{"formula": "wurtzite InSb", "sg": "P63mc", "xc": "HSE06 hybrid DFT", "calculated energy gap [eV]": 0.23, "experiment": "InSb (zincblende, F-43m): band gap 0.18 eV (298 K)"}
{"formula": "CdLa2P2Te", "sg": "P-6m2", "xc": "PET-OMat-S (machine-learned potential)", "E_form [eV per atom]": -1.03}
{"formula": "ScInO3", "sg": "R32", "xc": "GGA-PBE", "atomic volume [A^3/atom]": 12.7}
{"formula": "LaNiCdSi", "sg": "Cmmm", "xc": "SevenNet-0 (machine-learned potential)", "softest optical mode frequency at q = 0 (negative if unstable) [1/cm]": 62.20}
{"formula": "zinc-blende GaAs", "sg": "F-43m", "xc": "HSE06 hybrid DFT", "calculated energy gap [eV]": 0.94, "experiment": "band gap 1.42 eV (zincblende, 300 K, spectroscopic ellipsometry)"}
{"formula": "CrTiZrN3", "sg": "Imm2", "case": "+1% biaxial strain in the (001) plane", "xc": "GGA-PBE", "a [Å]": 3.104, "b lattice parameter [Å]": 4.440, "lattice constant c [Å]": 9.095, "density [g/cm^3]": 6.176, "mean nearest-neighbour distance [Å]": 2.119, "shortest Cr–neighbor distance in the first coordination shell [Å]": 2.082}
{"formula": "Cd3Pb2Se4Te", "sg": "Cm", "xc": "revPBE", "remark": "doubtful: it includes the strain energy of another functional's geometry", "E_form [eV per atom]": -0.49}
{"formula": "Nb", "sg": "Im-3m", "xc": "vdW-DF-cx", "atomic volume [A^3/atom]": 17.5, "experiment": "volume 17.98 Å³/atom (diffraction)"}
{"formula": "W3MoGeSi7", "sg": "Pm", "xc": "LAK", "mean density of states in a window of roughly ±0.4 eV centred on EF [states/eV per atom]": 0.100}
{"formula": "MnNiZnSn", "sg": "P4mm", "xc": "GGA-PBE", "calculated energy gap [eV]": 0.00}
{"formula": "R8 Si", "sg": "R-3", "xc": "SCC-DFTB (tight binding)", "remark": "without LO-TO splitting", "highest optical phonon frequency at Γ [1/cm]": 484, "experiment": "Si (Fd-3m): highest zone-centre phonon 523 cm⁻¹ (298 K, Raman scattering)"}
{"formula": "wurtzite AlAs", "xc": "r2SCAN meta-GGA", "softest optical mode frequency at q = 0 (negative if unstable) [1/cm]": 76.69}